Simulation summary

CsCrSe2 (space group Fd-3m) by DFT (PBE) -> V/N 26.9 Å^3/atom
Ca2Zr3O8 (space group Pm) by DFT (r2SCAN) -> V/N 13.1 Å^3/atom
CsRbSc2Br6 (space group P-6m2) by r2SCAN+rVV10 -> V/N 31.6 Å^3/atom
CaMn(SeO3)2 (space group Pc) by r2SCAN+U -> V/N 13.7 Å^3/atom
Ba3Ca2Sb3 (space group P6_3/mcm) by DFT (PBE) -> V/N 38.0 Å^3/atom
HfZrIr (space group I4mm) by DFT (r2SCAN) -> V/N 19.0 Å^3/atom
Ni11Ge2Te4 (space group P4mm) by r2SCAN+rVV10 -> V/N 15.0 Å^3/atom
K2TaCl7 (space group C2/c) by r2SCAN+rVV10 -> V/N 29.1 Å^3/atom
Pd2InBi2 (space group I4/mmm) by DFT (r2SCAN) -> V/N 22.2 Å^3/atom
Cs2AgScI6 (space group Fm-3m) by r2SCAN+rVV10 -> V/N 40.3 Å^3/atom
CaHF3 (space group Pna21) by DFT (PBE) -> V/N 11.8 Å^3/atom
La3NbO7 (space group Cmcm) by DFT (r2SCAN) -> V/N 15.0 Å^3/atom [measured: volume = 15.01 Å³/atom (diffraction)]